* tetragonal Cu3Nb2V5 in P4/mmm, No. 123: DFT-r2SCAN largest atomic moment 1.84 μB, magnetisation 0.00 T, size of the spin polarisation at Fermi level 0.00 %, lead of parallel spins over the best other order -77 meV per magnetic atom
* rhombohedral C2Ca2Te in R-3m, No. 166: DFT-r2SCAN net magnetic moment 0.00 μB per atom
* CoGaAl2 in P-3m1, no spin: DFT-r2SCAN calculated band gap 0.00 eV
* hexagonal Al5Mo in P6322, No. 182: DFT-r2SCAN volume 15.1 Å³ per atom [experiment: volume 15.43 Å³/atom (diffraction)]
* monoclinic CaF6Mn2 in C2/c, No. 15: r²SCAN+U formation energy -3.38 eV per atom
* orthorhombic B6Co6CrMn4V in Amm2, No. 38: DFT-r2SCAN largest atomic moment 2.98 μB, magnetisation 1.40 T, size of the spin polarisation at Fermi level 49 %, lead of parallel spins over the best other order 44 meV per magnetic atom
* CsNbN2 in Fd-3m, (111) surface, another cut: DFT-r2SCAN (remark: may be polar) surface energy 1.18 J/m²
* Rb7LiGe6Si2 in Pa-3: DFT-r2SCAN volume 34.7 Å³ per atom
* monoclinic C2Mn4Mo in C2/c, No. 15, u: 6.4, double counting: fixed, bands: r2scan, kelvin: 600: r²SCAN+DMFT at 600 K with U = 6.4 eV and a fixed double counting, paramagnetic paramagnet's gap by DMFT 0.0 eV, paramagnet's largest lasting local moment along one axis by DMFT 1.91 μB, largest instantaneous local moment along one axis by DMFT 2.71 μB
* Mn2CoSi3 in P3: DFT-r2SCAN density 6.19 g/cm³, energy above competing phases 38 meV/atom, cohesive energy 4.55 eV/atom, states at Fermi level 0.20 per eV per atom
* triclinic AsLa4O2 in P1, No. 1: r²SCAN+rVV10 density 6.60 g/cm³, energy above competing phases 60 meV/atom, cohesive energy 5.92 eV/atom, states at Fermi level 0.47 per eV per atom
* rhombohedral CCs4I3 (11-20) surface in R-3m, No. 166: DFT-r2SCAN surface energy 0.13 J/m²
* orthorhombic BF8Sb in Cmcm, No. 63: r²SCAN+rVV10 calculated band gap 5.45 eV
* orthorhombic F10Fe2OSc2 in Fmmm, No. 69: r²SCAN+U volume 15.9 Å³ per atom
* tetragonal Cu3GaMn4 in P4/mmm, No. 123: DFT-r2SCAN formation energy -0.09 eV per atom
* orthorhombic P2Pt3 in Cmcm, No. 63, spin polarization neglected: DFT-r2SCAN formation energy -0.43 eV per atom
* triclinic As3Cr3La in P1, No. 1: r²SCAN+rVV10 formation energy -0.55 eV per atom
* monoclinic Al4LaSi3 in C2/m, No. 12: DFT-r2SCAN formation energy -0.19 eV per atom
* Ni4AlSi3 in R3, (3-1-21) surface, no spin: DFT-r2SCAN surface energy 1.39 J/m²
* La5Ti4OsO18 in R3: r²SCAN+U largest atomic moment 1.20 μB, magnetisation 0.00 T, lead of parallel spins over the best other order -46.5 meV per magnetic atom
* tetragonal GeMn2Ni in I-4m2, No. 119: DFT-r2SCAN density 7.75 g/cm³, energy above competing phases 64 meV/atom, cohesive energy 3.95 eV/atom, states at Fermi level 0.42 per eV per atom
* monoclinic B2CrH2LiO6 in C2/c, No. 15: r²SCAN+U shear modulus 105 GPa, Young's modulus 249 GPa
* ZrO2 in P3: DFT-HSE06 calculated band gap 4.83 eV [experiment: ZrO2 (phase not stated): band gap 5.68 eV]
* hexagonal As3NbNi2 in P-6m2, No. 187: r²SCAN+rVV10 density 7.96 g/cm³, energy above competing phases 8 meV/atom, cohesive energy 4.77 eV/atom, states at Fermi level 0.30 per eV per atom